First-principles data

MgZnIn₄O₈ [F4̄3m] / r²SCAN / calculated maximum gap around the Fermi energy 2.206 eV / calculated energy gap between occupied and unoccupied states 2.206 eV
Sn2GeSi3N8 [Pm], neutral Ge-on-Si antisite (site 3 of 3), 28-atom cell / GGA-PBE / calculated maximum gap around the Fermi energy 2.125 eV / calculated energy gap between occupied and unoccupied states 2.125 eV
InGa₅P₆ [P1], neutral missing phosphorus atom (site 3 of 6), 24-atom simulation cell / HSE / calculated maximum gap around the Fermi energy 0.380 eV / calculated energy gap between occupied and unoccupied states 0.000 eV
HfSiO₄ [Cmmm], gallium on the silicon site, site fraction 1/4 / GGA-PBE / calculated maximum gap around the Fermi energy 2.085 eV / calculated energy gap between occupied and unoccupied states 0.000 eV [expt.: undoped HfSiO4 (amorphous): band gap 6.0 eV]
Hf₂Zr₂SnS₁₀ [P3̄m1], neutral lithium in an interstitial position, 45-atom simulation cell / PBE+D3(BJ) (remark: doubtful) / calculated maximum gap around the Fermi energy 0.468 eV
Si₂GeN₄ [P1], neutral germanium interstitial, 28-atom simulation cell / WC / calculated maximum gap around the Fermi energy 1.957 eV / calculated energy gap between occupied and unoccupied states 0.941 eV
Janus SnSSe [P3m1] / HSE06@PBE / calculated maximum gap around the Fermi energy 1.499 eV / calculated energy gap between occupied and unoccupied states 1.499 eV [expt.: SnSSe (alloy, P-3m1): band gap 1.59 eV (nanostructure, diffuse reflectance)]
H4NF [P63mc] / HSE06@PBE / calculated maximum gap around the Fermi energy 8.017 eV / calculated energy gap between occupied and unoccupied states 8.017 eV
BiCuSeO [P4/nmm], neutral missing copper atom, 32-atom simulation cell / r²SCAN / calculated maximum gap around the Fermi energy 0.709 eV / calculated energy gap between occupied and unoccupied states 0.000 eV [expt.: undoped BiCuSeO (tetragonal ZrCuSiAs type, P4/nmm): band gap 0.8 eV (powder, 300 K, UV-Vis diffuse reflectance)]
Mg₄Zn₃O₇ [C2/m], neutral missing oxygen atom (site 4 of 4), 56-atom simulation cell / GGA-PBE / calculated maximum gap around the Fermi energy 1.820 eV / calculated energy gap between occupied and unoccupied states 1.820 eV
cubic CaF₂, oxygen on the fluorine site, site fraction 1/16 / GGA-PBE / calculated maximum gap around the Fermi energy 5.802 eV / calculated energy gap between occupied and unoccupied states 0.000 eV [expt.: undoped CaF2 (Fm-3m): band gap 12.1 eV (bulk)]
GeSb2Te4 [R3m], neutral Te vacancy (next to 3 Sb), 28-atom cell / B3LYP (remark: doubtful) / calculated maximum gap around the Fermi energy 0.675 eV / calculated energy gap between occupied and unoccupied states 0.675 eV
ordered ZnSe₀.₅Te₀.₅ [Cm], neutral oxygen in an interstitial position, (112̄0)-oriented, in-plane biaxial strain of -1.5%, supercell size 32 atoms / GGA-PBE / calculated maximum gap around the Fermi energy 0.683 eV / calculated energy gap between occupied and unoccupied states 0.683 eV [expt.: undoped ZnSe0.5Te0.5 (alloy, F-43m): band gap 2.12 eV]
YScGa₄N₆ [Cm], zinc on the gallium site (site 2 of 2), 25% Zn-doped / HSE / calculated maximum gap around the Fermi energy 2.773 eV / calculated energy gap between occupied and unoccupied states 0.367 eV / M_tot per cell 1 Bohr magnetons / maximum local spin moment 0.383 Bohr magnetons
ordered Cd₀.₅Zn₀.₅O [P3m1], neutral missing oxygen atom (next to 1 Cd and 3 Zn), 32-atom simulation cell / r²SCAN / calculated maximum gap around the Fermi energy 0.893 eV / calculated energy gap between occupied and unoccupied states 0.893 eV
GaAl2PAs2 [Cm] / r2SCAN+D3(BJ)-ATM / calculated maximum gap around the Fermi energy 1.747 eV / calculated energy gap between occupied and unoccupied states 1.747 eV